| Crystal | Symmetry | Functional | Remark | V/N [Å³ per atom] | measured |
|---|---|---|---|---|---|
| trirutile ZnTa2O6 | - | HSE06+D3 | - | 11.3 | ZnTa2O6 (Pbcn): volume = 11.32 Å³/atom (diffraction) |
| GdPd | Cmcm, no. 63 | DFT (PBE) | - | 23.4 | volume = 22.41 Å³/atom (diffraction) |
| mullite-type Bi2Fe4O9 | - | optB88-vdW | - | 13.6 | volume = 13.43 Å³/atom (diffraction) |
| Heusler-type Mn3Si | - | PET-OMat (a learned potential that was trained on PBE), at its own relaxed structure and not DFT's | - | 11.1 | volume = 11.71 Å³/atom (diffraction) |
| hydrophilite (CaCl2) | - | optB88-vdW | - | 27.5 | volume = 28.09 Å³/atom (diffraction) |
| Ru2Ge3 | P-4c2, no. 116 | HSEsol | - | 14.7 | volume = 14.76 Å³/atom (diffraction) |
| α-K2Hg3Sn2S8 | - | DFT (PBE) | - | 30.0 | volume = 27.20 Å³/atom (293 K, diffraction) |
| Heusler Co2MnGe | - | PET-OMATPES (a learned potential that was trained on r²SCAN), at its own relaxed structure and not DFT's | - | 11.5 | - |
| RbAg2SbS4 | P3221, no. 154 | hybrid DFT (HSE06) | - | 27.4 | volume = 26.49 Å³/atom (diffraction) |
| CdCl2-type CoCl2 | R-3m, no. 166 | PBE+U | - | 25.3 | volume = 21.09 Å³/atom (diffraction) |
| CaMn2O4 | Pbcm, no. 57 | MS2 | - | 10.8 | volume = 10.84 Å³/atom (280 K, diffraction) |
| wolframite-type FeWO4 | - | DFT (r2SCAN) | - | 11.0 | volume = 11.25 Å³/atom (diffraction) |
| SrB6 | Pm-3m, no. 221 | PBE0 | - | 10.4 | - |
| CrCl3 | C2/m, no. 12 | BLYP | it relaxed far from the starting structure | 43.9 | CrCl3 (P3212): volume = 22.60 Å³/atom (diffraction) |
| Ti2AlN | P63/mmc, no. 194 | optB86b-vdW | - | 13.0 | - |
| FeAl | Pm-3m, no. 221 | optB88-vdW | - | 11.8 | volume = 12.32 Å³/atom (diffraction) |
| Ba2GaSe4 | P21/c, no. 14 | optB86b-vdW | - | 30.3 | - |
| Zn2P2S6 | C2/m | AM05 | it relaxed far from the starting structure | 34.2 | - |
| Ba2ZrS4 | I4/mmm, no. 139 | rVV10 | - | 28.3 | - |
| ScPd | Pm-3m, no. 221 | LAK | - | 18.7 | volume = 17.69 Å³/atom (diffraction) |
| rock-salt RbBr | Fm-3m | hybrid DFT (HSE06) | - | 42.4 | volume = 40.65 Å³/atom (diffraction) |
| rhombohedral Sb2Te3 | R-3m | PBE0 | - | 34.1 | volume = 31.24 Å³/atom (diffraction) |
| rock-salt CaO | Fm-3m | r²SCAN+rVV10 | - | 13.7 | volume = 13.92 Å³/atom (298 K, diffraction) |
| Ba2YCu3O7 | Pmmm | vdW-DF2 | - | 14.6 | volume = 13.24 Å³/atom (diffraction) |
| BaSO4 | Pnma, no. 62 | BEEF-vdW | - | 15.4 | volume = 14.44 Å³/atom (diffraction) |
| B20 RuGe | - | hybrid DFT (HSE06) | - | 14.1 | - |
| double perovskite Ba2NiWO6 | - | MS2 | - | 13.0 | volume = 13.11 Å³/atom (diffraction) |
| orthorhombic K2SO4 | - | vdW-DF2 | - | 16.1 | volume = 15.17 Å³/atom (50 K, diffraction) |
| Mg10Si3O14(OH)4 | Pnn2, no. 34 | PBE0 | - | 8.9 | volume = 8.94 Å³/atom (diffraction) |
| chalcopyrite CuInSe2 | I-42d, no. 122 | rVV10 | - | 25.9 | volume = 24.26 Å³/atom (diffraction) |
| Bi2I4O13 | P212121, no. 19 | SCAN | - | 15.8 | volume = 15.62 Å³/atom (163 K, diffraction) |
| C15 YFe2 | Fd-3m | BLYP | - | 16.6 | - |